DFT results

| crystal | space group | system | method | mean atomic volume [Å3/atom] | experimental value |
|---|---|---|---|---|---|
| Pd8SeS | P-4 | +0.8% uniaxial strain along [100] | SevenNet-l3i5 (machine-learned potential) | 15.8 | - |
| Cr3Si-type Nb3Sb | - | uniaxially strained by -2% along [001] | PET-OMat-S (machine-learned potential) | 18.7 | unstrained Nb3Sb (Pm-3n): volume = 18.19 Å³/atom (diffraction) |
| TaFeIrNi | Pmmm, #47 | - | r2SCAN | 13.3 | - |
| Pb5SnSe6 | P-3m1 | +1% biaxial strain in the (11-20) plane | r2SCAN | 29.5 | - |
| Ag2ZnSiS4 | Pc, #7 | uniaxially strained by +1.5% along [001] | PBEsol | 20.3 | - |
| La2AsTe | Cmme, #67 | - | PBEsol | 30.6 | - |
| YIrAgAl5 | C2/m, #12 | uniaxially strained by +1% along [010] | HSE06 | 18.3 | - |
| Ca3Ga2O6 | I4/mmm, #139 | uniaxially strained by +1% along [100] | SCAN | 12.2 | - |
| KLi2LaBi2 | P-3m1, #164 | - | HSE06 | 30.6 | - |
| Nb8Ni | I4/mmm, #139 | - | PBEsol | 16.7 | - |
| Ta2FeSi2 | P4/mbm, #127 | external pressure of 4 GPa | r2SCAN | 13.9 | - |
| Cd5S3Te2 | Imm2 | -0.75% biaxial strain in the (010) plane | HSE06 | 28.8 | - |
| Hf2SnS4Te2 | P3m1, #156 | -0.8% isotropic strain within the (0001) plane | r2SCAN+D3(BJ) | 25.0 | - |
| A-type lanthanum(III) oxide | - | +2% isotropic strain within the (11-20) plane | PBEsol | 16.3 | unstrained La2O3 (Ia-3): volume = 18.62 Å³/atom (diffraction) |
| AuSbO2 | P63/mmc, #194 | - | r2SCAN | 17.2 | - |
| MgZrNi2 | P4/mmm | P4/mmm order with 67% unlike pairs | r2SCAN | 15.0 | - |
| TaRuCoAl9 | R3, #146 | - | PBEsol | 14.8 | - |
| GaAl4N2P3 | I-4m2, #119 | uniaxially strained by -0.5% along [001] | PET-OMAD-S (machine-learned potential) | 15.7 | - |
| VCoGe | Pnma, #62 | - | PBEsol | 12.4 | - |
| InS | P63/mmc | - | LDA | 25.0 | InS (Pnnm): volume = 23.29 Å³/atom (diffraction) |
| TaVPd4Ni2 | C222 | - | r2SCAN | 13.8 | - |
| Nb15Co | Cmmm, #65 | uniaxially strained by -0.8% along [010] | r2SCAN | 17.4 | - |
| NbWMo4 | Cmmm | - | r2SCAN | 16.0 | - |
| ordered Sr0.5Ca0.5Sb2O4 | Cm, #8 | - | r2SCAN+D3(BJ) | 17.1 | - |